compound & space group & case & experiment & method & remark & mean atomic volume [Å³ per atom] \\
\hline
Al5 Cu1 Nb1 Ti1 & No. 123 & under biaxial strain of +2% in the (001) plane & - & GGA-PBEsol & - & 15.8 \\
AlP & P63mc & at 10 GPa & - & GGA-PBE & - & 18.9 \\
Ge1 I1 Sc1 Se2 & No. 119 & - & - & GGA-PBEsol & - & 29.4 \\
Au1 In2 Sn2 & No. 15 & uniaxially strained by +2.4% along [001] & - & r2SCAN meta-GGA & - & 25.2 \\
Bi1 Cs2 F6 Rb1 & No. 225 & - & volume 22.96 Å³/atom (diffraction) & GGA-PBE & - & 24.8 \\
Ba2 O6 Ta1 Y1 & No. 225 & - & - & PET-OMAD-S+D3(BJ) (machine-learned potential) & - & 14.6 \\
ordered Hf$_{0.25}$Zr$_{0.75}$N & No. 123 & - & - & MACE-MPA-0 (machine-learned potential) & - & 12.1 \\
GeSn3 & C2/m & at 2 GPa & - & DFT-LDA & - & 29.0 \\
Ca1 O6 Ru2 Sr1 & No. 38 & - & - & MACE-MPA-0 (machine-learned potential) & - & 12.1 \\
Ta2MoGa & Fm-3m & - & - & r2SCAN+SOC & - & 16.5 \\
Ge2 Ni1 Pd1 & No. 31 & uniaxially strained by -1% along [001] & - & PET-MAD-S 1.6 (machine-learned potential) & - & 14.8 \\
WTiV2O8 & P2/m & -3% uniaxial strain along [001] & - & GGA-PBE & - & 10.6 \\
Al1 Mn3 Pt4 & No. 229 & - & - & GGA-PBEsol & not the ground state & 14.5 \\
C2 N3 Ti5 & No. 139 & uniaxially strained by +3% along [001] & - & GGA-PBE & - & 10.0 \\
θ-TaN & P-6m2 & -1% biaxial strain in the (0001) plane & unstrained TaN (P-6m2): volume 10.78 Å³/atom (diffraction) & GGA-PBE & - & 10.6 \\
ordered Ta$_{0.5}$Nb$_{0.5}$C & No. 8 & uniaxially strained by -0.5% along [001] & - & PET-OMat-S (machine-learned potential) & - & 11.3 \\
Hf1 O6 Pb2 Sn1 & No. 123 & 5 GPa & - & r2SCAN meta-GGA & - & 13.4 \\
O6 Pb1 Sr1 Zr2 & No. 123 & - & - & MACE-MPA-0+D3(BJ) (machine-learned potential) & - & 14.6 \\
Lu1 Nb1 O6 Pb2 & No. 123 & - & - & CHGNet 0.3.0 (machine-learned potential) & - & 14.7 \\
Al1 Co3 Li4 O8 & No. 166 & - & - & PBE+U & - & 8.2 \\
VO2(B) & C2/m & -1% biaxial strain in the (100) plane & unstrained VO2 (C2/m): volume 11.42 Å³/atom (diffraction) & GGA-PBE & - & 11.3 \\
ordered GaP$_{0.5}$As$_{0.5}$ & No. 8 & - & - & r2SCAN meta-GGA & - & 21.4 \\
ordered W$_{0.5}$Mo$_{0.5}$Al$_5$ & No. 149 & - & - & GGA-PBEsol & - & 15.2 \\
Co3 Pt1 Si4 & No. 146 & - & - & GFN1-xTB (tight binding) & - & 12.6 \\
BaSnO2S & P4/mmm & at 2.5 GPa & - & r2SCAN meta-GGA & - & 17.4 \\
Ag1 Ni2 Sn1 & No. 225 & uniaxially strained by -1.5% along [111] & - & DFT-LDA & - & 13.7 \\
LaAsP2 & C2/m & -1.5% biaxial strain in the (010) plane & - & GGA-PBEsol & - & 20.3 \\
I1 K10 N3 & No. 187 & - & - & GGA-PBEsol & - & 36.3 \\
C5 Cr1 Ta3 V1 & No. 160 & - & - & GGA-PBE & - & 10.3 \\
Ge1 Mg1 N2 & No. 156 & uniaxially strained by +3% along [0001] & - & DFT-LDA & - & 11.9 \\
C2 Si1 Zr1 & No. 186 & under biaxial strain of -0.75% in the (0001) plane & - & PET-OMAD-S (machine-learned potential) & - & 13.1 \\
Cd1 Mg2 O3 & No. 12 & under biaxial strain of -0.75% in the (100) plane & - & DFT-LDA & - & 10.3 \\